Calculated properties

| Compound | Symmetry | System | observed | Method | Remark | Result |
|---|---|---|---|---|---|---|
| Ge3Se5O | P1, No. 1 | - | - | LDA | doubtful: it includes the strain energy of another functional's geometry | formation energy per atom -0.4 eV atom⁻¹ |
| Sn4N | Cmmm | - | - | r2SCAN | - | average DOS within approximately ±0.2 eV of the Fermi level 0.437 states/eV per atom |
| AlTiMg2 | P4/mmm, No. 123 | at the lattice parameters of Mg2TiSn | - | PBEsol | - | average DOS within approximately ±0.2 eV of the Fermi level 0.625 states/eV per atom; mean magnitude of the group velocity on the Fermi surface 3.545 10⁵ m/s; direction-averaged ω_p 3.614 eV; free-carrier plasma energy in the ab plane 3.796 eV; c-axis unscreened plasma energy 3.219 eV; (ρλ)_avg over directions 16.80 10⁻¹⁶ Ω m² |
| Sc2Sr3O6 | I4/mmm, No. 139 | - | - | r2SCAN+rVV10 | - | formation energy per atom -3.4 eV atom⁻¹ |
| ZrAl | P4/mmm | - | ZrAl (Cmcm): formation enthalpy = -106 kJ/mol (Knudsen effusion) | PBEsol | - | formation energy per atom -0.5 eV atom⁻¹ |
| L12 GaFe3 | - | - | - | HISS | - | magnetic moment 2.1 μB/atom |
| CrB-type scandium monosilicide | - | under 7.5 GPa pressure | - | PET-OMat-S (machine-learned potential) | without LO-TO splitting | highest optical phonon frequency at Γ 420 cm⁻¹ |
| IrLiRb2Cl6 | I4/m, No. 87 | - | - | HSE06 | doubtful | directionally averaged hole effective mass (harmonic mean) 2.122 m0 |